First-principles data

## Li4Mg [No. 12], (001) plane strained biaxially by +1.5%
LDA (VWN) results
N(E) within ~0.2 eV of E_F: 0.508 states/eV per atom

## vanadium nitride (VN) [No. 186], under an applied pressure of 8 GPa
GGA-PBEsol results
average volume per atom: 10.1 Å³/atom
experiment: VN (Fm-3m) at ambient pressure: volume = 8.79 Å³/atom (diffraction)

## CsCl-type DyAl
r²SCAN results
calculated band gap E_g: 0.00 eV

## iron(III) oxide (Fe2O3) [No. 167], (0001) plane strained biaxially by +1.6%
PET-OMat-S (machine-learned potential) results
average volume per atom: 10.8 Å³/atom
experiment: unstrained Fe2O3 (R-3c): volume = 10.06 Å³/atom (diffraction)

## Rh2Ni [P-3m1]
MACE-MPA-0 (machine-learned potential) results
average volume per atom: 13.3 Å³/atom

## Y2In3AlN6 [No. 8]
mBJ results
CBM effective mass: 0.16 m₀

## niobium(V) oxide (Nb2O5) [No. 55], uniaxial [010] strain of +0.5%
r²SCAN results
average volume per atom: 17.2 Å³/atom
experiment: unstrained Nb2O5 (C2/c): volume = 11.91 Å³/atom (diffraction)

## Hf2Ta3MoC6 [No. 8]
RPBE results
N(E) within ~0.4 eV of E_F: 0.319 states/eV per atom

## titanium dioxide (TiO2) [No. 154]
GFN1-xTB (tight binding) results
average volume per atom: 17.0 Å³/atom
experiment: TiO2 (P42/mnm): volume = 10.39 Å³/atom (diffraction)

## Mg2Zn3O5 [No. 44], uniaxial [100] strain of -4.5%
GGA-PBEsol results
a-axis length: 3.098 Å
unit cell dimension b: 16.07 Å
c lattice constant: 4.688 Å
D_calc: 4.622 g/cm^3
mean NN distance: 1.960 Å
shortest bond length from O to its first coordination sphere: 1.950 Å

## Ti2GeSi3 [No. 13], (001) plane strained biaxially by +3%
r²SCAN results
N(E) within ~0.4 eV of E_F: 0.341 states/eV per atom
strain-induced change in total energy: 21.68 meV/atom
mean in-plane normal stress in the tension-positive convention: 7.404 GPa

## K2TaNbO6 [R3m], -1.5% biaxial strain in the (0001) plane
rev-vdW-DF2 results
strain-induced change in total energy: 6.322 meV/atom
mean in-plane normal stress in the tension-positive convention: -5.024 GPa

## lead(II) bromide (PbBr2), atomically thin sheet, under an in-plane biaxial strain of +2.4%
BLYP results
strain-induced change in total energy: 4.771 meV/atom
mean normal membrane stress (tension positive): 0.443 N/m

## WVSe2Te2, atomically thin sheet, +6% uniaxial strain along the shortest lattice vector
GGA-PBEsol results
remark: doubtful
d_max from W to its first coordination shell: 2.821 Å

## YSc2InN4 [No. 8], uniaxial [100] strain of +1.5%
GGA-PBE results
remark: doubtful
CBM effective mass: 0.41 m₀

## zinc-blende gallium phosphide
GFN1-xTB (tight binding) results
average volume per atom: 22.5 Å³/atom
experiment: volume = 20.24 Å³/atom (diffraction)